Simulation summary

MnFeP2Te6 (R3), sheet, 1 layer / rVV10 / formation energy 0.15 eV/atom
In2AsSb (P-4m2), neutral As vacancy, 32-atom cell, from the pure elements / PBE+D3 (remark: doubtful: it includes the strain energy of another functional's geometry) / formation energy 2.40 eV
NaBaPdH3 (sodium barium palladium hydride) (P63/mmc) / PBE / volume 16.6 Å³/atom
CrFeBr6 (chromium iron bromide) (R3), two-dimensional (2D) nanosheet, 1 layer / rev-vdW-DF2 (remark: not the ground state) / formation energy -0.77 eV/atom
wurtzite boron monophosphide (P63mc) / PBE (remark: doubtful) / static dielectric constant 9.2 [experimental value: BP (F-43m): static permittivity 11]
O8SiZr3 (Cmmm), bismuth substituting for zirconium (Bi_Zr) (site 2 of 2), 1 in 6 / PBEsol / substitution energy 7.48 eV
InAl2P3 (indium aluminum phosphide) (P3m1), two-dimensional (2D) nanosheet, 2 layers / PBEsol (remark: doubtful) / work function 5.67 eV
ordered Si1.5Ge1.5N4 (C2) / WC (remark: doubtful: it includes the strain energy of another functional's geometry) / formation energy -0.57 eV/atom
C4N4Ta3VZr4 (P3m1) / PBEsol / formation energy -0.78 eV/atom
OsFe3B4 (osmium iron boride) (Pm) / PBE / mean distance from Fe to its 7 nearest neighbours 2.196 Å
NaBiTe2 (sodium bismuth telluride) (R-3m), tin substituting for bismuth (Sn_Bi), 1 in 7 / PBE / substitution energy 0.42 eV
Na2LiAlH6 (Fm-3m), Pb substituting for Li, 1 in 4 / r²SCAN / lattice constant a 7.598 Å / mean distance from the doped site to its 6 nearest neighbours 2.136 Å / change in volume per atom 14.42 %
Li2HgI4 (P-42m) / PBE / elastic constant C33 14.71 GPa / elastic constant C44 7.61 GPa / highest zone-centre vibration of the computed cell 280.9 cm⁻¹ / Poisson's ratio (Hill average) 0.297 / longitudinal speed of sound in a polycrystal 1.921 km/s / transverse speed of sound in a polycrystal 1.033 km/s
CaO6PbSrTi (I-4) / LDA+U (remark: doubtful) / hole mass (harmonic mean over directions) 3.661 m_e
barium metaantimonate (P-31m) / PBEsol / formation energy -1.96 eV/atom
Co2PtAl (Pmmm), (110) surface, 8.5 Å film / PBE / work function 4.68 eV
Pb2SeTe (C2/m) / PBEsol / lattice constant a 14.71 Å / lattice constant b 4.431 Å / lattice constant c 7.650 Å / density 8.395 g/cm³ / mean distance to the nearest neighbour 3.100 Å / β of the conventional cell 99.88 °
Cd4Hg4SeTe7 (P3m1) / PBE / calculated band gap 0.00 eV
InGa5Te6 (indium gallium telluride) (Cm), two-dimensional (2D) nanosheet, 2 layers / r2SCAN+D3(BJ) / calculated smallest direct gap 1.633 eV
intermetallic Ag2CuSn (Pmm2), arsenic substituting for tin (As_Sn) (site 1 of 2), 12.5% As / PBE / density of states within about 0.4 eV of the Fermi level 0.289 states/eV per atom
calcia, (001) surface, 19.4 Å film / HSE06@PBE / calculated smallest direct gap 4.333 eV [experimental value: bulk CaO (NaCl structure, Fm-3m): smallest direct gap 6.88 eV (2 K, at X)]
As3Ge2PZn2 (C2) / PET-OMat-S (machine-learned potential) / volume 22.7 Å³/atom
CrAu4 (I4/m), (110) surface, 13.8 Å film / RPBE / work function 4.41 eV
tantalum diarsenide (C2/m), (001) surface, 13.5 Å film / RPBE / work function 4.81 eV
SnPbSTe (Cm), (010) surface, 8.8 Å film / HSE06 / calculated band gap 1.47 eV
Sb4Se5S, sheet / HSE03 (remark: doubtful: it includes the strain energy of another functional's geometry) / energy of mixing from Sb2S3 and Sb2Se3 as such sheets -3.117 meV/atom
ordered CdI1.5Cl0.5 (R-3m), two-dimensional (2D) nanosheet, 2 layers / PBE+D3(BJ) / electron affinity 4.20 eV
Sb8Se3S9 (Pm) / r²SCAN / electron effective mass 0.44 m_e
yttrium orthotantalate (P21) / HSE06@PBE / calculated band gap 5.04 eV [experimental value: YTaO4 (phase not stated): optical gap 5.0 eV (luminescence excitation spectrum)]
ordered Ga0.75Al0.25As (P3m1), (11-20) surface, 6.1 Å film / PBE / mean distance to the nearest neighbour 2.470 Å / distance between the film's outermost nuclei 4.511 Å / shortest distance between two atoms 2.434 Å
HfTa2Si6, (001) film, about 13 Å thick ({0001} on the underlying hexagonal axes), with Pt for the outermost Si / PBE / density of states within about 0.2 eV of the Fermi level 0.573 states/eV per atom
ordered CdS0.75Te0.25 (Pmm2) / PET-OMat-S (machine-learned potential) / formation energy -0.58 eV/atom